[HSE06@PBE] Zn4S3Te (Cm), at 6 GPa: calculated smallest direct gap = 1.936 eV
[PBEsol] wurtzite InP (P63mc): calculated smallest direct gap = 0.632 eV [experiment: InP (P63mc): band gap = 1.42 eV (nanostructure, 300 K, photoluminescence)]
[HSE06] ordered Sn0.5Si0.5O2 (Cmmm), -1.5% equibiaxial strain in (001), other strain components zero: calculated smallest direct gap = 4.449 eV
[PBE] Ta2O5 (Pbam), -1.2% biaxial strain parallel to (010): calculated smallest direct gap = 3.100 eV [experiment: unstrained Ta2O5 (Amm2): band gap = 4.0 eV (powder, diffuse reflectance)]
[PBE] Tl3AsSe3 (R3m), -1% biaxial strain parallel to (10-10): calculated smallest direct gap = 0.893 eV [experiment: unstrained Tl3AsSe3 (R3m): band gap = 1.3 eV]
[PBE0@PBE] SiO2 (C2/c): calculated smallest direct gap = 8.291 eV [experiment: SiO2 (P42/mnm): optical gap = 8.75 eV (single crystal, 290 K, optical absorption threshold)]
[PBE] InAlO3 (R3c): calculated smallest direct gap = 2.279 eV
[PBE] Ag5PS4I2 (Amm2), +2% biaxial strain in the (001) plane: calculated smallest direct gap = 1.310 eV
[HSE06@PBE] bixbyite Al2O3 (Ia-3): calculated smallest direct gap = 7.361 eV [experiment: Al2O3 (α, R-3c): band gap = 8.8 eV (300 K)]
[PBE+U] ordered Mg0.5Cd0.25Zn0.25O (P3m1), under 3 GPa: calculated smallest direct gap = 1.034 eV
[B3LYP] ordered W0.5Mo0.5S0.5Se1.5 (P3m1), uniaxial strain ε = -1% along [11-20]: calculated smallest direct gap = 1.933 eV
[revTPSS] Li2BiNbO6 (R-3): calculated smallest direct gap = 2.041 eV
[LDA] Hf2TiSiO8 (I-4m2), +1% biaxial strain parallel to (001): calculated smallest direct gap = 3.844 eV
[PBE0@PBE] Cs2NaLuCl6 (Fm-3m), on the lattice of Cs2NaLaCl6: calculated smallest direct gap = 7.060 eV
[HSE06@PBE] ZrWO5 (Pmm2), under 20 GPa: calculated smallest direct gap = 2.347 eV
[HSE06@PBE] alpha-Ga2O3: calculated smallest direct gap = 4.602 eV [experiment: smallest direct gap = 5.3 eV (α (corundum))]
[PBE0@PBE] HfS2 (Fd-3m), -1% biaxial strain parallel to (111): calculated smallest direct gap = 2.143 eV
[PBEsol] MgScGaSnN4 (Pm), +2.4% biaxial strain in the (100) plane: calculated smallest direct gap = 1.123 eV
[GLLB-SC] α-NaAlO2, +1.2% biaxial strain parallel to (0001): calculated smallest direct gap = 8.236 eV
[HSE06] Sc2O2Se (I4/mmm), under 5 GPa: calculated smallest direct gap = 3.219 eV
[HSE06@PBE] In2Ga2SSe3, sheet: calculated smallest direct gap = 2.676 eV
[r²SCAN+rVV10] Si3Ge2Sn (P3m1), -0.5% uniaxial strain along [0001] (remark: doubtful: the gap is so narrow that the bands may be crossed or inverted): calculated smallest direct gap = 0.045 eV
[PBE+D2] ordered In0.5Al0.5N (Pmn21): calculated smallest direct gap = 1.134 eV [experiment: In0.5Al0.5N (alloy, wurtzite, P63mc): optical gap = 2.56 eV (film, sputtered on sapphire, degenerate n-type 10^20-10^21 cm-3, Burstein-Moss shifted)]
[HSEsol] PbTi2SnO6 (P4mm), +1.5% equibiaxial strain in (110), other strain components zero: calculated smallest direct gap = 2.990 eV
[HSE06@PBE] Mg3GeO4 (Cm), under 6 GPa: calculated smallest direct gap = 3.915 eV
[RPBE] LaNbO4 (P-4m2): calculated smallest direct gap = 2.047 eV [experiment: LaNbO4 (monoclinic fergusonite, C2/c): band gap = 4.35 eV (powder, UV-vis diffuse reflectance)]
[PBEsol] Sc2LuAlO6 (P-6m2), uniaxial strain ε = -3% along [0001]: calculated smallest direct gap = 3.587 eV
[LAK] Ga2AlAs3 (P3m1), +2% uniaxial strain along [11-20]: calculated smallest direct gap = 1.455 eV
[r2SCAN] ordered Sn0.125Si0.875C (P3m1), +1.6% biaxial strain parallel to (0001): calculated smallest direct gap = 3.099 eV
[PBE] ordered Ge1.5Si1.5N4 (P-6), -1% biaxial strain parallel to (0001): calculated smallest direct gap = 3.421 eV
[PBE0@PBE] ordered In0.5Ga0.5N (Cm), shear strain of +1.8% between the [100] and [010] directions: calculated smallest direct gap = 2.100 eV [experiment: In0.5Ga0.5N (alloy, wurtzite, P63mc): band gap = 1.75 eV (film, 295 K, optical absorption)]
[PBEsol] AlBN2 (P-4m2), shear strain of +1.2% between the [100] and [001] directions: calculated smallest direct gap = 2.920 eV